{"compound": "Cs2LiSb", "space_group": "Cmcm", "system": "Sb-site P (PSb), 1 out of 8", "method": "hybrid DFT (HSE06)", "computed widest gap near the Fermi level [eV]": 1.481, "computed gap between filled and empty levels [eV]": 1.481}
{"compound": "MgAg4Al2", "space_group": "R-3m", "system": "(0001) surface, film thickness 13.9 Å", "method": "hybrid DFT (HSE06)", "density of states within about 0.2 eV of the Fermi level [states/eV per atom]": 0.235}
{"compound": "YNiSiN", "space_group": "P4/nmm", "system": "(100) surface, film thickness 3.6 Å", "method": "DFT (r2SCAN)", "surface energy [J/m²]": 1.65}
{"compound": "Cr2TiHf2N5", "space_group": "R-3m", "system": "neutral Hf antisite on the Ti site (HfTi), 40-site supercell, all Δμ = 0 relative to the elemental phases", "method": "r2SCAN+rVV10", "defect formation energy [eV]": 0.26}
{"compound": "Ca2SiO4", "space_group": "C2/c", "method": "DFT (r2SCAN)", "volume [Å³ per atom]": 13.5, "expt.": "Ca2SiO4 (P21/c): volume 14.02 Å³/atom (298 K, diffraction)"}
{"compound": "BaTaRuAs2", "space_group": "I-4m2", "system": "Sb substituting for As, 1 in 10", "method": "DFT (r2SCAN)", "substitution energy [eV]": 1.00}
{"compound": "Y10Ga3Bi3", "space_group": "P-62m", "system": "Y-site Lu (LuY) (next to 3 Bi, 2 Ga and 10 Y), 1 out of 20", "method": "r2SCAN+SOC", "density of states within about 0.4 eV of the Fermi level [states/eV per atom]": 0.623}
{"compound": "Sc2ZnAl2", "space_group": "P4/mbm", "method": "DFT (PBEsol)", "lowest optical phonon at the zone centre (negative if imaginary) [cm⁻¹]": 30.56}